First-principles data

When ZnLa2BaO5 (No. 140) is calculated with r²SCAN0 (remark: of the electrons alone, at long wavelengths), the refractive index n is 1.99 and the n_max − n_min is 0.0217.
When barite (BaSO4) is calculated with PBE0, the calculated smallest direct gap is 8.90 eV.
When ZrSiS (P4/nmm) is calculated with revPBE+D3, the lattice parameter a is 3.496 Å and the length of lattice vector c is 7.977 Å. Measurements on it find a = 3.546, c = 8.055 Å (tetragonal layered).
When SnBa2CsS4Cl (No. 14) is calculated with vdW-DF2, the V/N is 33.6 A^3/atom. In experiments on it, the volume is 30.44 Å³/atom (153 K, diffraction).
When SnSr2Se5 (No. 18) is calculated with HSE, the calculated VBM–CBM gap is 1.87 eV.
When Eu3S4 (I-43d) is calculated with HSE06+D3, the net spin moment is 2.71 μ_B/atom.
When FeNdO3 (No. 62) is calculated with revPBE, the lattice parameter a is 5.740 Å, the b is 7.855 Å and the length of lattice vector c is 5.495 Å. When it is measured, a = 3.87 Å (perovskite, cubic or pseudocubic cell, on the paper's own axes).
When jamesonite FePb4Sb6S14 is calculated with HSE, the bulk elastic modulus is 23 GPa.